Crystal  Symmetry  Case  Method  V/N [Å³ per atom]  lab value
Sr3YScAs4  P21/m, #11  -  r2SCAN  29.6  -
CuBiSb2  C2/m, #12  -  r2SCAN+rVV10  26.9  -
MgO  P4/mmm, #123  no spin  r2SCAN+rVV10  15.5  MgO (Fm-3m): volume = 9.34 Å³/atom (diffraction)
InAlSnO4  Pnma, #62  -  r2SCAN+rVV10  16.0  -
Be(NO3)F  R3  -  r2SCAN+rVV10  15.8  -
Ca3Ga3As4  C2/m, #12  -  r2SCAN  25.1  -
Be4SnS4  R-3m, #166  -  r2SCAN+rVV10  16.0  -
LaHfO  Pbcm  -  r2SCAN  19.5  -
CsKAg4Te2Se  C2/m, #12  -  r2SCAN+rVV10  28.6  -
NaCoTaO4  P1, #1  -  r2SCAN+U  11.3  -
CaTiF6  Fm-3m  -  r2SCAN  17.5  CaTiF6 (R-3m): volume = 16.99 Å³/atom (diffraction)
S  P2/c, #13  -  r2SCAN+D4  24.9  S (Fddd): volume = 26.15 Å³/atom (293 K, diffraction)
NaRu2O4  Pnma  -  r2SCAN  10.6  -
Sm2Cr2Co15  R-3m, #166  -  r2SCAN  12.8  -
In2SiO3  P1, #1  no spin  r2SCAN  17.0  -
Li6LaAs3  P63mc  -  r2SCAN  18.5  -
NiSc2Se5  Cm  -  r2SCAN+rVV10  21.5  -
LaOsP  P4/nmm, #129  -  r2SCAN+rVV10  21.6  -
Rh3F4  P-3, #147  -  r2SCAN  12.2  -
Ca2PdSnO6  P21/m, #11  -  r2SCAN  11.8  -
Sr3Co2O5Br2  Cmce  -  r2SCAN+U+rVV10  16.5  -
Hf2PNS  R-3m, #166  -  r2SCAN+rVV10  17.4  -
BaCrO4  R-3m  no spin  r2SCAN+U  17.0  BaCrO4 (Pnma): volume = 15.38 Å³/atom (diffraction)
Lu4O5  I4cm, #108  -  r2SCAN  15.5  -